Calculated properties

PBEsol gives CoNiCd2 (P4/mmm, No. 123) a compression modulus of 130 GPa.

rev-vdW-DF2 gives Zn3Y6Al2In (Immm, No. 71) (remark: doubtful: it includes the strain energy of another functional's geometry) a formation enthalpy of -0.46 eV atom⁻¹.

PBEsol gives NaLi3Te2 (P-4m2) (remark: doubtful) an electron effective mass m* of 0.41 m_e.

MS-PBEl predicts that ordered MgSe0.5Te0.5 (P-4m2, No. 115) has a V/N of 30.6 Å³ per atom.

Measurements on unstrained PdSe2 (Pbca) find a volume of 21.20 Å³/atom (diffraction). rVV10 gives PdSe2 (P21/c) (-2% biaxial strain in the (001) plane) a V/N of 22.6 Å³ per atom.

DD-r2SCANH predicts that Mg2CdZn3O6 (P3m1) has a calculated smallest valence-to-conduction band gap at the same k-point of 4.018 eV.

r2SCAN predicts that CsRbTe (P4/nmm, No. 129) has a V/N of 55.9 Å³ per atom.

r2SCAN gives Fe5Co (Cmmm, No. 65) (remark: without LO-TO splitting) an ω_max(Γ) of 314 1/cm.

WC predicts that Sr4NiPtZn2N2 (I4/mmm) has a near-Fermi-level density of states (DOS, window half-width ≈ 0.4 eV) of 0.620 states/eV per atom, a maximum zone-centre phonon frequency ω_max of the modelled cell of 864.5 1/cm and an enthalpy of mixing ΔH_mix from the P4/mmm end members Sr2NiZnN and Sr2PtZnN of -8.389 meV atom⁻¹.

PBEsol gives Pd2NiRu5 (I4/mmm, No. 139) a V/N of 13.3 Å³ per atom.

MACE-MPA-0 (machine-learned potential) predicts that BeCdSSe (P3m1, No. 156) (remark: without LO-TO splitting) has an ω_max(Γ) of 517 1/cm.

Experimentally, YAl3 (R-3m) has a = 6.204, c = 21.184 Å (BaPb3 type, single crystal, X-ray diffraction). Experimentally, YAl3 (phase not stated) has a density of 3.613 g/cm³ (X-ray density). r2SCAN predicts that beta-yttrium trialuminide (R-3m, No. 166) has a lattice parameter a of 6.205 Å, a unit cell dimension c of 20.95 Å, a ρ_calc of 3.633 g/cc and a mean distance to the closest neighbouring atom of 2.821 Å.

HSE12s+SOC gives ScZn3InO6 (R3m) (at 4 GPa) a calculated smallest valence-to-conduction band gap at the same k-point of 3.536 eV.

r2SCAN gives Ca2PdPt3 (R-3m, No. 166) a compression modulus of 137 GPa.

PET-OMAD-S (machine-learned potential) predicts that Sc5InN6 (Pmmm, No. 47) (remark: without LO-TO splitting) has an ω_max(Γ) of 636 1/cm.

r2SCAN gives NaLuO2 (P63/mmc, No. 194) (-2% uniaxial strain along [1-100]) a lattice parameter a of 3.262 Å, a unit cell dimension c of 11.21 Å, a ρ_calc of 7.306 g/cc, a mean distance to the closest neighbouring atom of 2.279 Å, a smallest first-neighbour distance of oxygen of 2.215 Å and a maximum first-shell bond length around oxygen of 2.516 Å.

When SiO2 (quartz, P3121) at ambient pressure is measured, the band gap is 9.0 eV (approximate). r2SCAN predicts that α-quartz SiO2 (P3221) (at 4.5 GPa) has a calculated E_gap of 6.93 eV.

GW (G0W0 from r2SCAN) predicts that K2ZnPbO4 (P2/m) (on the lattice of K2CdPbO4) has a calculated E_gap of 2.13 eV.

PBEsol gives Zn2ZrN2 (P-3m1, No. 164) (remark: doubtful: the cell is unstable against strain in DFT) a C11 of 302.0 GPa, a C12 of 96.24 GPa, a C13 of 58.90 GPa, a C33 of 253.7 GPa and a C44 of -109.3 GPa.

Measurements on VRh (P4/mmm) find a volume of 13.58 Å³/atom (diffraction). SevenNet-l3i5 (machine-learned potential) predicts that VRh (P2/m, No. 10) has a V/N of 13.8 Å³ per atom.

r2SCAN predicts that RuCoPbO6 (P312, No. 149) has a formation enthalpy of -1.11 eV atom⁻¹.

HSE06 gives Zn2TiSe2S2 (Fmm2, No. 42) an electron effective mass m* of 0.60 m_e.

HSE06 predicts that TiAg2In (P2/m, No. 10) (on the lattice of ZrAg2In) has a calculated E_gap of 0.00 eV.

PBEsol gives Ba2AlTaO6 (Fm-3m) (+1.5% uniaxial strain along [001], other dimensions held) a calculated E_gap of 3.54 eV.